Calculated properties

Within HSE06@PBE, LaYTa2O8 (P2) is found to have a computed band gap of 5.9 eV.
Within HSE06@PBE, beta-Na3PS4 (+1.5% uniaxial strain along [111]) is found to have a computed band gap of 3.3 eV. As measured, unstrained Na3PS4 (P-421c) has a band gap of 4.05 eV (powder, UV-vis diffuse reflectance).
SiO2 (#180) (+2% uniaxial strain along [11-20]) was studied in PBE0@PBE, where its computed band gap equals 8.1 eV. Experimentally, unstrained SiO2 (phase not stated) has a band gap of 9.0 eV (indirect).
Within rev-vdW-DF2, TaTiSe2Te2 (#156) is found to have a computed band gap of 0.0 eV.
Within GFN1-xTB (tight binding), TaW3S4Se4 (#156) (-1% uniaxial strain along [1-100]) is found to have a computed band gap of 0.0 eV.
Within HSEsol, HgPbSTe (R3m) is found to have a computed band gap of 0.6 eV.
Within vdW-DF-C09, CoAlCu2 (#99) (on the lattice of CoNiCu2) is found to have a computed band gap of 0.0 eV.
Within PBE, WMoGeSi3 (#38) (-2.25% uniaxial strain along [001]) is found to have a computed band gap of 0.0 eV.
TiTaCoAl (#47) (+3.38% shear strain between [001] and [100]) was studied in r2SCAN, where its computed band gap equals 0.0 eV.
CuPt-ordered In2PAs (#160) was studied in r2SCAN, where its computed band gap equals 0.5 eV.
Within RPBE, ScGa2Y3N6 (#8) is found to have a computed band gap of 1.9 eV.
Within PBEsol, LiNa2CuTe2 (#187) (on the lattice of LiNa2CuSe2) is found to have a computed band gap of 1.2 eV.
Within HSE06, a sheet of MgCdCl4 is found to have a computed band gap of 5.8 eV.
Within mBJ, Ca3Mn2O7 (Cmc21) (+3% uniaxial strain along [001], other dimensions held) is found to have a computed band gap of 1.6 eV. As measured, unstrained Ca3Mn2O7 (Cmc21) has a band gap of 1.29 eV (polycrystal, 295 K, diffuse reflectance).
Ga5AlP5Sb (#156) (on the lattice of Ga5AlAs5Sb) was studied in PBE, where its computed band gap equals 0.0 eV.
Within HSE06@PBE, WMoTe4 (P-6m2) (+1.6% biaxial strain in the (0001) plane) is found to have a computed band gap of 1.0 eV.